At the r2SCAN level, Ba8Hf3O24ScTa4 in P4/mmm shows a density of 8.21 g/cm^3, an energy relative to the most stable decomposition products of 28 meV/atom, a cohesive energy of 6.90 eV atom⁻¹ and a DOS at the Fermi level of 0.22 per eV per atom.
At the r2SCAN level, KRh2O4 in Pmmn shows a shear modulus G of 37 GPa and an elastic modulus of 96 GPa.
At the HSE06 level, GaReSi in Fdd2 shows a computed energy gap of 0.86 eV.
At the r2SCAN level, Mo6S8U in R-3 shows a density of 6.47 g/cm^3, an energy relative to the most stable decomposition products of -53 meV/atom, a cohesive energy of 5.21 eV atom⁻¹ and a DOS at the Fermi level of 0.34 per eV per atom.
At the r2SCANh level, GdIn31O48 in R-3 shows an average volume per atom of 13.1 Å³ per atom.
At the HSE06 level, GdO2Rb in R-3m shows a computed energy gap of 4.95 eV.
At the r2SCAN level, Cu5O30V12 in C2/m shows a heat of formation of -2.23 eV atom⁻¹.
At the r2SCAN+rVV10 level, the (0 0 1) face of CsHf16Sb8Si16Te8 in C2/m shows a surface formation energy of 0.17 J m-2.
At the PBEsol ΔSCF, scaled to measurement level, Ba2Ca3H12Rb2 in R-3 shows an estimated energy of the first Ce³⁺ 4f–5d absorption band of 2.40 eV.
At the HSE06 level, ZnZrS in P4/nmm shows a total magnetic moment per atom of 0.00 μ_B/atom.
According to r2SCAN+rVV10, the (201) surface of Rh2IrS4 in C2/m has a surface formation energy of 0.93 J m-2.
According to HSE06+D3, AsBiSe3 in Pnma has a computed smallest direct band-gap energy Eg,dir of 1.20 eV and a density of 7.00 g/cm^3.
According to r2SCAN, FeCo2Si3 in Pnma has a shear modulus G of 116 GPa and an elastic modulus of 287 GPa.
At the HSE06 level, Ga2Mg6O9 in P-31m shows a computed energy gap of 5.69 eV.
At the r2SCAN level, the (1 0 0) face of N8ScTi7 in Fm-3m shows a surface formation energy of 1.45 J m-2.
According to MS2, CuLu6Pt7 in R-3 has a heat of formation of -1.05 eV atom⁻¹.
At the r2SCAN+rVV10 level, Cu2Se4SiSr in P3_121 (face: (0 1 2)) shows an E_surf of the energetically most favourable (012) termination of 0.59 J m-2.
At the r2SCAN+U level, Zn5Ni24MnO30 in C2/m shows a B0 of 207 GPa.
According to r2SCAN, Heusler AlCo2Ta has an average volume per atom of 12.9 Å³ per atom.
At the PBEsol level, N3NbZr2 in P-3m1 shows a B0 of 289 GPa.
According to r2SCAN+rVV10, Na2Zn11S12 in P-3m1 has a total magnetic moment per atom of 0.00 μ_B/atom.
According to r2SCAN, Mg3Ni5Pt in P6_322 (remark: the magnetic order is undecided) has a largest site-resolved magnetic moment of 0.51 μ_B, a magnetisation μ0M of 0.14 T, an absolute spin polarisation at the Fermi level of 42 % and a ferromagnetic stabilization energy relative to the lowest competing magnetic order of 3 meV per magnetic atom.
According to r2SCAN, KMnS2 in C2/c has a density of 2.44 g/cm^3, an energy relative to the most stable decomposition products of 42 meV/atom and a cohesive energy of 3.63 eV atom⁻¹.
At the SCAN level, ClHf5O29YZr10 in P1 shows a heat of formation of -3.57 eV atom⁻¹.